First-principles data

At the PET-OMat-S (machine-learned potential) level, Sr4Pd2Au [R3m] (R3m-type order, 75% pairs of dissimilar atoms) shows a S-wave velocity of the polycrystalline material of 1.548 km s⁻¹ and a Debye temperature ΘD from the average sound velocity of 163.9 K.
At the optB88-vdW level, InGaSe3 [P63/mmc] shows a V/N of 26 Å^3/atom.
At the r2SCAN level, SrRu2Ga5 [Immm] shows a maximum first-shell Sr–neighbour separation r_max of 3.980 Å.
According to r2SCAN, MgCu7S5Se3 [P3m1] (+1% biaxial strain parallel to (0001)) has a (0001) out-of-plane strain of -1.079 %.
At the mBJ level, Pb4Sn2S3Se3 [Cm] shows a hole eff. mass (directional harmonic avg.) of 0.209 m0.
At the LDA level, Pt3In [I4/mmm] (+1.6% uniaxial deformation along [110]) shows a V/N of 16 Å^3/atom. Experimentally, unstrained Pt3In (Pm-3m) has a volume of 15.86 Å³/atom (diffraction).
According to HSEsol, URuB4 [Cmmm] (+1% uniaxial deformation along [001]) has a DOS within ~0.4 eV of EF of 0.352 states/eV per atom.
According to PBEsol, Hg2ZnTe3 [I4/mmm] has a bulk elastic modulus of 60 GPa.
At the v2-sregTM level, TlMgSbBr6 [P312] (external pressure of 1 GPa) shows a hole eff. mass (directional harmonic avg.) of 1.870 m0.
According to PBEsol, ZrPtSi [Pnma] (+1.2% uniaxial deformation along [100]) has a V/N of 16 Å^3/atom. Experiment gives unstrained ZrPtSi (Pnma) a volume of 16.17 Å³/atom (295 K, diffraction).
At the PBEsol level, CdHgZn2Te4 [Pmm2] (Pm order with 62% unlike pairs) shows a total energy minus that of the Pm configuration in which 46% of pairs are unlike of 2.103 meV atom⁻¹.
At the PBEsol level, NpIr2 [R-3m] shows a formation energy of -0.3 eV per atom.
At the r2SCAN level, Cs2KHTe2O8 [C2/m] shows a formation energy of -1.4 eV per atom.
At the MS-PBEl level, TaSn2S6 [C2/m] shows a DOS within ~0.2 eV of EF of 0.179 states/eV per atom.
According to r2SCAN, Ni5Ag3In4 [P3m1] (+4.5% uniaxial strain along [11-20]) has a length of lattice vector a of 4.345 Å, a unit cell dimension c of 11.06 Å, a ρ of 9.569 g cm⁻³, an average nearest-neighbor distance ⟨dNN⟩ of 2.630 Å, a distance from silver to the closest atom in its first coordination shell of 2.626 Å and a maximum first-shell Ag–neighbour separation r_max of 3.376 Å.
At the r2SCAN level, Ta5V3 [P4/mmm] shows a V/N of 16 Å^3/atom.
At the r2SCAN level, Ta [Fd-3m] shows a DOS within ~0.2 eV of EF of 1.050 states/eV per atom, a Hill shear modulus of 59.30 GPa, an aggregate Young's modulus Y (VRH) of 162.1 GPa, a single-crystal elastic constant C11 of 291.8 GPa, a single-crystal elastic constant C12 of 158.9 GPa and a single-crystal elastic constant C44 of 54.96 GPa. Experiment gives Ta (bcc, Im-3m) a shear modulus of 69.2 GPa (polycrystal, 298 K). Experiment gives Ta (phase not stated) a Young's modulus of 189 GPa (93 K).
According to LDA, RuCo5Cu2 [Immm] has a DOS within ~0.2 eV of EF of 1.402 states/eV per atom, a spin polarisation in the vicinity of the Fermi level of -43.79 % and a maximum atom-resolved spin moment of 1.438 Bohr magnetons.
According to PBEsol, ZrV5 [Cmmm] has a bulk elastic modulus of 160 GPa.
At the LDA level, WV2SnS8 [P2/m] (remark: doubtful: it includes the strain energy of another functional's geometry) shows a formation energy of -0.8 eV per atom.
According to PBEsol, palmierite-type Ba3Nb2O8 [R-3m] (external pressure of 3 GPa) has a V/N of 16 Å^3/atom. In experiments on Ba3Nb2O8 (R-3m) at ambient pressure, the volume is 17.29 Å³/atom (diffraction).
According to CAM-B3LYP, NaAgRuCl6 [P312] has a net magnetization of 0.2 Bohr magnetons per atom.
According to HSE06+D3, C7H4BrNSe [P21] has a calculated energy band gap of 3.1 eV.
At the r2SCAN level, Na2SrSiSe4 [I-42m] shows a V/N of 27 Å^3/atom.